Crystal & Space group & System & expt. & Method & Remark & Calculated minimum vertical band gap [eV] \\
\hline
Al3GaS6 & Cm, No. 8 & - & - & PBEsol & - & 1.739 \\
HfO4Ti(010) & Pc, No. 7 & 5.3 Å thick layer & - & LAK & doubtful: the cells may differ in a second way, such as a distortion that only some of them made, so their differences needn't come from the stated change & 4.291 \\
Ge3Si(10-10) & P63mc, No. 186 & H-terminated 10.2 Å slab & - & HSE06@PBE & - & 1.500 \\
3R-Cl2Zr & R3m, No. 160 & - & - & HSE06@PBE & - & 2.068 \\
AlAs3GaIn & Imm2, No. 44 & - & - & HSE06 & - & 1.065 \\
Zn2STe & P3m1 & (11-20) surface, 6.1 Å film & - & r2SCAN+D3(BJ) & - & 2.678 \\
GaO4ScZn(11-20) & R3m, No. 160 & 4.9 Å thick layer & - & r2SCAN & - & 3.062 \\
Cl4LaRb(11-20) & R-3m, No. 166 & 7.6 Å thick layer & - & PBE0@PBE & doubtful & 8.381 \\
NaNO2 & Imm2 & (010) surface, 13.6 Å film & bulk NaNO2 (Imm2): optical gap 3.14 eV (293.15 K, optical absorption edge) & PBE0@PBE & - & 4.706 \\
Al3As4In2Sb(11-20) & R3m, No. 160 & 6.3 Å thick layer & - & LDA & - & 0.342 \\
CdCl3K(010) & Pnma, No. 62 & 6.1 Å thick layer & - & PBE & - & 3.575 \\
AlGaN2 & Cm, No. 8 & - & - & PBE0@PBE & - & 4.684 \\